Calculated properties

| formula | space group | system | theory | remark | result | measured |
|---|---|---|---|---|---|---|
| monoclinic ruthenium nickel silicide (RuNiSi2) | P21 | - | PBEsol | - | a 4.558 Å; unit-cell parameter b 4.603 Å; lattice constant c 4.561 Å | - |
| Nb1 S2 Se2 Ta1 | - | freestanding sheet | PBE | - | a 3.406 Å; unit-cell parameter b 5.896 Å; mean NN distance 2.515 Å; height difference Δz between the highest and lowest atoms 3.476 Å; average nearest-neighbor distance around Ta (CN = 6) 2.545 Å | - |
| triclinic lithium silver gold iodide (LiAgAu2I8) | P-1 | - | PBE+D3(BJ) | - | a 4.317 Å; unit-cell parameter b 7.113 Å; lattice constant c 12.62 Å | - |
| trigonal Ge1 Si1 | P3m1 | B_Si (site 4 of 4), 1 of 16 replaced | PBEsol | - | a 3.877 Å; lattice constant c 12.79 Å; average nearest-neighbor distance at the 4-coordinate dopant site 2.126 Å; relative change in volume per atom -2.820 % | - |
| rhombohedral Ge1 Mg2 O6 Ti1 | R3 | In_Ge, 1 of 4 replaced | PBE | - | a 5.108 Å; lattice constant c 14.04 Å; average nearest-neighbor distance at the 6-coordinate dopant site 2.166 Å; relative change in volume per atom 2.693 % | - |
| tetragonal calcium beryllium germanide (CaBe2Ge2) | P4/nmm | - | PBEsol | - | a 3.997 Å; lattice constant c 9.804 Å; D_calc 4.312 g/cm3; mean NN distance 2.475 Å; smallest interatomic separation 2.277 Å | a = 4.02, c = 9.92 Å (diffraction), density = 4.21 g/cm³ (CaBe2Ge2 type, X-ray diffraction) |
| monoclinic yttrium scandium gallium nitride (YSc5GaN7) | Cm | S_N (next to 6 Sc), dopant: S, 14.3% | PBEsol | - | a 10.80 Å; unit-cell parameter b 3.233 Å; lattice constant c 9.864 Å; average nearest-neighbor distance at the 6-coordinate dopant site 2.489 Å; relative change in volume per atom 6.717 % | - |
| Ag2ZnSnO4 | C2/m | - | PBE | - | a 12.80 Å; unit-cell parameter b 3.209 Å; lattice constant c 5.547 Å; D_calc 6.836 g/cm3; mean NN distance 2.096 Å; β (conventional cell) 98.54 deg | - |
| orthorhombic Ge1 Hf2 O8 Sn1 | Imm2 | - | PBEsol | - | a 6.692 Å; unit-cell parameter b 6.657 Å; lattice constant c 6.291 Å; D_calc 8.014 g/cm3; mean NN distance 1.975 Å; average nearest-neighbor distance around Hf (CN = 6) 2.076 Å | - |
| 2H-WTe2 | P63/mmc | - | rev-vdW-DF2 | - | a 3.549 Å; lattice constant c 14.12 Å; D_calc 9.467 g/cm3; mean NN distance 2.743 Å; mean layer spacing 7.058 Å | WTe2 (orthorhombic, Pmn21): density = 9.43 g/cm³ (298 K) |
| trigonal Cd2 S3 Se1 Zn2 | P3m1 | - | PBEsol | - | a 3.995 Å; lattice constant c 13.18 Å | - |
| Sb4Se3Te3 | C2/m | - | PBE+D3(BJ) | - | a 19.88 Å; unit-cell parameter b 4.143 Å; lattice constant c 7.134 Å; D_calc 6.288 g/cm3; mean NN distance 2.882 Å; β (conventional cell) 95.85 deg | - |
| monoclinic P1 S3 Zn1 | C2/m | - | PBE+D3(BJ) | - | a 5.924 Å; unit-cell parameter b 10.26 Å; lattice constant c 6.647 Å; D_calc 3.312 g/cm3; mean NN distance 2.141 Å; β (conventional cell) 107.1 deg | a = 5.958, b = 10.325, c = 6.765 Å (monoclinic layered, single crystal, single-crystal XRD, on the paper's own axes), density = 3.207 g/cm³ (monoclinic, calculated from lattice parameters, X-ray) |
| orthorhombic S3 Se1 Sn2 | Ima2 | Bi_Se, 1 of 4 replaced | PBE | - | a 7.582 Å; unit-cell parameter b 10.85 Å; lattice constant c 7.427 Å; average nearest-neighbor distance at the 3-coordinate dopant site 3.092 Å; relative change in volume per atom 0.821 % | - |
| orthorhombic C1 Hf2 N2 Ti1 | Imm2 | - | PBE | - | a 3.178 Å; unit-cell parameter b 4.510 Å; lattice constant c 9.529 Å; D_calc 10.82 g/cm3; mean NN distance 2.218 Å; smallest interatomic separation 2.173 Å | - |
| trigonal hafnium titanium sulfide (HfTiS4) | P-3m1 | As_S (next to 3 Ti), 1 of 16 replaced | PBE+D3(BJ) | - | a 3.496 Å; lattice constant c 11.16 Å; average nearest-neighbor distance at the 3-coordinate dopant site 2.573 Å; relative change in volume per atom -0.812 % | - |
| orthorhombic intermetallic Fe3Co | Pmma | - | PBEsol | - | a 3.975 Å; unit-cell parameter b 2.806 Å; lattice constant c 7.975 Å; D_calc 8.456 g/cm3; mean NN distance 2.431 Å; smallest interatomic separation 2.430 Å | - |
| monoclinic barium manganese oxide (Ba2MnO3) | C2/c | - | PBE | not the ground state | a 5.948 Å; unit-cell parameter b 11.57 Å; lattice constant c 12.70 Å | - |
| hexagonal tantalum niobium nitride (TaNb2N3) | P-6m2 | C_N (next to 3 Nb and 3 Ta), dopant: C, 8.33% | PBE | - | a 2.961 Å; lattice constant c 8.636 Å; average nearest-neighbor distance at the 6-coordinate dopant site 2.231 Å; relative change in volume per atom 0.352 % | - |
| orthorhombic Ge1 N2 Sn1 | Ima2 | - | PBE | - | a 5.708 Å; unit-cell parameter b 7.811 Å; lattice constant c 5.154 Å; D_calc 6.340 g/cm3; mean NN distance 1.975 Å; smallest interatomic separation 1.845 Å | - |
| hexagonal lanthanum antimonide (La5Sb3) | P63/mcm | Y_La (8-fold site), 1 of 20 replaced | r²SCAN | - | a 9.550 Å; lattice constant c 6.668 Å; average nearest-neighbor distance at the 8-coordinate dopant site 3.344 Å; relative change in volume per atom -0.839 % | - |
| Pd | Fm-3m | Ru substituting for Pd, 1 in 27 | PBEsol | - | a 3.873 Å; average nearest-neighbor distance at the 12-coordinate dopant site 2.716 Å; relative change in volume per atom -0.288 % | - |
| In2SbAs | P-4m2 | Zn substituting for In, 6.25% Zn | r²SCAN | - | a 4.450 Å; lattice constant c 6.313 Å; average nearest-neighbor distance at the 4-coordinate dopant site 2.571 Å; relative change in volume per atom -1.754 % | - |
| KNaMg2F6 | P4/mmm | - | r²SCAN | - | a 3.935 Å; lattice constant c 7.866 Å | - |
| PtSeTe | P3m1 | - | PBE+D3(BJ) | - | a 3.921 Å; lattice constant c 4.904 Å | - |
| rhombohedral LaCrO3 | - | Fe_Cr, 1 of 6 replaced | PBE | - | a 5.570 Å; lattice constant c 13.34 Å; average nearest-neighbor distance at the 6-coordinate dopant site 2.029 Å; relative change in volume per atom 0.590 % | - |
| LuAu3Al7 | R-3c | Li substituting for Au, 1 in 12 | r²SCAN | - | a 8.005 Å; lattice constant c 20.88 Å; average nearest-neighbor distance at the 7-coordinate dopant site 2.570 Å; relative change in volume per atom -0.199 % | - |
| monoclinic Mo2 S3 Se1 | P21/m | - | r²SCAN+D3(BJ) | - | a 5.541 Å; unit-cell parameter b 3.201 Å; lattice constant c 12.55 Å | - |
| triclinic Ge1 Si5 | P-1 | C_Ge, 1 of 4 replaced | PBE | - | a 3.836 Å; unit-cell parameter b 6.643 Å; lattice constant c 10.12 Å; average nearest-neighbor distance at the 4-coordinate dopant site 2.067 Å; relative change in volume per atom -5.302 % | - |
| trigonal Mg1 N2 Si1 | P3m1 | - | PBEsol | - | a 3.086 Å; lattice constant c 5.272 Å; D_calc 3.071 g/cm3; mean NN distance 1.785 Å; average nearest-neighbor distance for silicon atoms 1.641 Å | Mg1 N2 Si1 (Pna21): density = 3140 kg/m³, or 3.14 g/cm³ (ceramic, 300 K) |
| tetragonal sodium vanadium oxide (Na3VO4) | I-42m | - | PBEsol | - | a 5.008 Å; lattice constant c 9.520 Å; D_calc 2.559 g/cm3; mean NN distance 1.939 Å; smallest interatomic separation 1.720 Å | Na3VO4 (cubic): density = 2.722 g/cm³ |
| B2 YCu | - | - | PBEsol | - | a 3.423 Å | a = 3.477 Å (300 K) |